First-principles data

cubic perovskite SrFeO3 by r2SCAN+U => largest atomic moment 3.50 μB, magnetisation 0.82 T, size of the spin polarisation at Fermi level 97 %; vs measured: ordered moment 2.7 μB (perovskite, for Fe, 77 K, helical spin structure), saturation moment per atom 0.7 μB (in a saturating field, 4 K, pulsed-field magnetization along [111])
tetragonal Sr4Fe4O11 (space group P4/mmm, no. 123) by r2SCAN+U => largest atomic moment 3.80 μB, magnetisation 0.00 T, lead of parallel spins over the best other order -128.3 meV per magnetic atom; vs measured: Sr4Fe4O11 (orthorhombic oxygen-vacancy-ordered perovskite, Cmmm): ordered moment 3.55 μB (powder, for Fe, neutron diffraction)